DFT results

| Crystal | Symmetry | Case | Method | Remark | Result | expt. |
|---|---|---|---|---|---|---|
| NiAs-type CuSn | P63/mmc | - | vdW-DF-cx | - | volume 18.8 Å³/atom | volume = 19.33 Å³/atom (diffraction) |
| InGaBN3 | Imm2 | - | revTPSS | - | theoretical smallest direct gap 0.946 eV | - |
| zinc-blende AlP | F-43m | +2% uniaxial strain along [001], other dimensions held | GGA-PBEsol | - | mean distance to the nearest neighbour 2.385 Å; shortest distance from Al to its first shell of neighbours 2.385 Å; longest distance from Al to its first shell of neighbours 2.385 Å | - |
| AgK2P | Cmcm | - | GGA-PBEsol | - | bulk modulus 25 GPa | - |
| zinc blende aluminum arsenide | - | -3.6% uniaxial strain along [110] | r²SCAN | - | hole mass (harmonic mean over directions) 0.275 m_e; energy relative to the unstrained cell 11.80 meV/atom; uniaxial stress, positive in tension -4.627 GPa | - |
| PdTiSi | P4/nmm | - | GGA-PBE | - | density of states within about 0.2 eV of the Fermi level 0.726 states/eV per atom | - |
| HgMgS2 | P-4m2 | - | GGA-PBEsol | - | volume 23.9 Å³/atom | - |
| fluorite-type barium fluoride | - | - | GGA-PBEsol | - | lattice constant a 6.166 Å; density 4.969 g/cm³; mean distance to the nearest neighbour 2.670 Å | a = 6.19 Å, density = 4.83 g/cm³ (fluorite) |
| wurtzite indium(III) phosphide | - | - | GGA-PBEsol | doubtful | static dielectric constant 14.1 | InP (F-43m): static permittivity = 12.4 (300 K) |
| fluorite-type PtGa2 | Fm-3m | at 6 GPa | GGA-PBEsol | doubtful | phonon-limited resistivity at 300 K 10.8 μΩ cm | PtGa2 (Fm-3m) at ambient pressure: resistivity = 19.05 μΩ cm (single crystal, 293 K, four-probe) |
| VWC | I-4m2 | - | PET-OMAD-S (machine-learned potential) | - | lowest optical phonon at the zone centre (negative if imaginary) 114.4 cm⁻¹ | - |
| WMoHfC2 | R3m | - | GGA-PBEsol | - | resistivity times mean free path, ρλ (along c) 8.881 10⁻¹⁶ Ω m² | - |
| β-brass (ZnCu) | - | at 8 GPa | r²SCAN | - | volume 11.8 Å³/atom | ZnCu (Pm-3m) at ambient pressure: volume = 12.77 Å³/atom (diffraction) |
| α-tungsten carbide | - | - | WC | - | resistivity times mean free path, ρλ (along c) 27.89 10⁻¹⁶ Ω m² | - |
| Hg2SSe | P3m1 | - | PET-OMAD-S (machine-learned potential) | - | formation energy -0.19 eV/atom | - |
| Al2AsSb | P-4m2 | - | r²SCAN | - | hole mass (harmonic mean over directions) 0.222 m_e; shear modulus (Hill average) 37.82 GPa; Young's modulus (Hill average) 94.90 GPa; elastic constant C11 122.0 GPa; elastic constant C12 24.53 GPa | - |
| Ta | Im-3m | at 4.5 GPa | r²SCAN | - | volume 17.7 Å³/atom | Ta (Im-3m) at ambient pressure: volume = 18.06 Å³/atom (diffraction) |
| cubic BaSnO3 | Pm-3m | at 20 GPa | GW (G0W0@PBE) | - | theoretical band gap 3.90 eV | BaSnO3 (perovskite, Pm-3m) at ambient pressure: band gap = 3.1 eV |
| NbW2C3 | P-6m2 | - | r²SCAN | - | bulk modulus 355 GPa | - |
| GaBAs2 | P-4m2 | - | GGA-PBEsol | - | elastic constant C33 181.4 GPa; elastic constant C44 80.04 GPa; Poisson's ratio (Hill average) 0.220; Vickers hardness (empirical estimate) 10.13 GPa; longitudinal speed of sound in a polycrystal 5.898 km/s; transverse speed of sound in a polycrystal 3.536 km/s | - |
| Al2CuRh | P3m1 | on the lattice of AgCuAl2 | r²SCAN | - | resistivity times mean free path, ρλ (along c) 9.578 10⁻¹⁶ Ω m² | - |
| ZB gallium(III) arsenide | - | +0.75% shear strain between [110] and [001] | GGA-PBEsol | - | mean distance to the nearest neighbour 2.460 Å; shortest distance from Ga to its first shell of neighbours 2.460 Å; longest distance from Ga to its first shell of neighbours 2.468 Å | - |
| MoTiGe2 | P4mm | - | r²SCAN | - | volume 15.5 Å³/atom | - |
| GaCaSiH | P3m1 | +3% biaxial strain in the (0001) plane | MACE-MPA-0 (machine-learned potential) | without LO-TO splitting | highest zone-center phonon frequency 1193 cm-1 | - |